Computed values

[r2SCAN+rVV10] Hg2SiTe4 (I-42m): mean atomic volume = 32.9 Å3/atom
[r2SCAN+rVV10] AuClF (Ibam, No. 72): mean atomic volume = 19.9 Å3/atom
[DFT (r2SCAN)] Lu2Co2Sn (P4/mbm): mean atomic volume = 18.9 Å3/atom
[r2SCAN+U+rVV10] Mg3NiO4 (Pm-3m): mean atomic volume = 9.2 Å3/atom
[hybrid DFT (HSE06)] SnO₂ (tin dioxide) (C2/m, No. 12): mean atomic volume = 13.9 Å3/atom [experiment: SnO2 (P42/mnm): volume 11.92 Å³/atom (diffraction)]
[r2SCAN+rVV10] CsSnF₃ (cesium tin fluoride) (Cmcm, No. 63): mean atomic volume = 22.8 Å3/atom [experiment: CsSnF3 (P21/c): volume 22.72 Å³/atom (296 K, diffraction)]
[DFT (PBE)] Ta3AlC2 (P63/mmc): mean atomic volume = 13.4 Å3/atom [experiment: volume 13.32 Å³/atom (293 K, diffraction)]
[r2SCAN+U+rVV10] RbVWCl₆ (Cm, No. 8): mean atomic volume = 28.9 Å3/atom
[r2SCAN+rVV10] YOs₂Si₂ (I4/mmm, No. 139): mean atomic volume = 16.6 Å3/atom
[DFT (r2SCAN)] LaRe2B2 (I4/mmm): mean atomic volume = 17.2 Å3/atom
[DFT (PBE)] Rb₄Sn₉ (I4mm, No. 107): mean atomic volume = 43.3 Å3/atom
[vdW-DF-cx] Ta₃Te₂Se₄ (C2/m, No. 12): mean atomic volume = 22.6 Å3/atom
[DFT (r2SCAN)] La₂Pt₅Si₃ (Ibam, No. 72): mean atomic volume = 18.6 Å3/atom
[DFT (PBE)] La₅Ru₂Pb (I4/mcm, No. 140): mean atomic volume = 29.5 Å3/atom
[r2SCAN+rVV10] LiLuTe₂ (P3̄m1, No. 164): mean atomic volume = 27.4 Å3/atom
[r2SCAN+rVV10] BaFe₂Ge₂ (I4/mmm, No. 139): mean atomic volume = 21.1 Å3/atom
[DFT (PBE)] KFe₂F₇ (Immm, No. 71): mean atomic volume = 15.3 Å3/atom
[DFT (r2SCAN)] VFe (Cmmm, No. 65): mean atomic volume = 12.2 Å3/atom [experiment: VFe (Pm-3m): volume 12.32 Å³/atom (diffraction)]
[r2SCAN+rVV10] Th₂IrI₂ (R3̄m, No. 166): mean atomic volume = 33.6 Å3/atom
[r2SCAN+rVV10] PdSnF₈ (Imm2, No. 44): mean atomic volume = 12.5 Å3/atom
[DFT (r2SCAN)] NaCaYF₆ (P3, No. 143): mean atomic volume = 12.1 Å3/atom
[r2SCAN+rVV10] Sr3Ge2As4 (C2/c): mean atomic volume = 27.1 Å3/atom [experiment: Sr3Ge2As4 (P21/c): volume 27.21 Å³/atom (diffraction)]
[DFT (PBE)] Na₂LiCuTe₂ (Ibam, No. 72): mean atomic volume = 24.0 Å3/atom
[r2SCAN+rVV10] La₃MnSb₅ (P6₃/mcm, No. 193): mean atomic volume = 27.7 Å3/atom
[HSE06+D3] matlockite (lead chlorofluoride): mean atomic volume = 19.9 Å3/atom [experiment: volume 20.40 Å³/atom (diffraction)]
[DFT (r2SCAN)] LiAu₃Bi₃ (P6₃/m, No. 176): mean atomic volume = 24.5 Å3/atom
[r2SCAN+U] VReBr₆ (R3, No. 146): mean atomic volume = 29.4 Å3/atom
[r2SCAN+rVV10] Cs₂SiN₂ (Ibam, No. 72), spin polarisation off: mean atomic volume = 22.5 Å3/atom
[PBE+U] Ca₂Ni₃F₁₂ (R3̄, No. 148): mean atomic volume = 13.6 Å3/atom
[DFT (r2SCAN)] Sc₄Fe₂Si₃B (Cm, No. 8): mean atomic volume = 15.6 Å3/atom
[DFT (r2SCAN)] Mn₂FeSbO₆ (R3, No. 146): mean atomic volume = 11.2 Å3/atom
[r2SCAN+U] MnTcO3 (R3): mean atomic volume = 11.4 Å3/atom